Simulation summary

r2SCAN+D3(BJ) run on MgPdO3 (P6322) finished: ΔH_f = -1.36 eV per atom
DFT-PBEsol run on Ba2Sr2CaO5 (Cm) finished: ΔH_f = -2.72 eV per atom
RPA@r2SCAN run on B2 PdCu (Pm-3m) finished: ΔH_f = -0.16 eV per atom [lab value: formation enthalpy = -25.3 kJ/mol]
r2SCAN+D3(BJ) run on Sb3GaSe4Te2 (Cm) finished: ΔH_f = -0.27 eV per atom